Benchmark for C4H2F2N2O3 (P212121)

Volume
- calculated, r2SCAN+rVV10: 10.25 Å³/atom
- measured: 11.04 Å³/atom (294 K, diffraction)